Computed values

In experiments on NiAl (Pm-3m), the volume is 11.96 Å³/atom (diffraction). B2 nickel monoaluminide (space group Pm-3m, No. 221) was studied in MS-PBEl, where its volume equals 11.8 Å³ per atom. Experiment gives unstrained Bi2S3 (Pnma) a volume of 25.11 Å³/atom (diffraction). bismuthinite (bismuth(III) sulfide) (+0.75% equibiaxial strain in (100)) was studied in HSE06+D3(BJ), where its volume equals 23.8 Å³ per atom. Within MACE-MPA-0+D3(BJ) (machine-learned potential), NaBa2SbO (space group P4/mmm) is found to have a volume of 28.3 Å³ per atom. Within r²SCAN, Ba3GaO5 (space group I4/mcm, No. 140) is found to have a volume of 17.2 Å³ per atom. LiTl2GaF6 (space group P-3m1, No. 164) was studied in PET-MAD-S 1.6 (machine-learned potential), where its volume equals 15.1 Å³ per atom. Within LDA, Sc3TaO (space group Pm-3m) is found to have a volume of 16.2 Å³ per atom. Within LDA, InSc3Ag2 (space group P4/mmm) is found to have a volume of 19.4 Å³ per atom. Within OFR2, MoNi2Al (space group P6_3/mmc, No. 194) is found to have a volume of 12.7 Å³ per atom. Hf2CN4 (space group P-3m1, No. 164) was studied in LDA, where its volume equals 11.9 Å³ per atom. Within r2SCAN+rVV10, CsCuAlF6 (space group C2) is found to have a volume of 16.5 Å³ per atom. As measured, MgS (Fm-3m) has a volume of 17.61 Å³/atom (diffraction). Within r²SCAN, wurtzite magnesium sulfide is found to have a volume of 22.7 Å³ per atom. PdPt3Ag2S6 (space group C2/m) was studied in TPSSh, where its volume equals 18.7 Å³ per atom.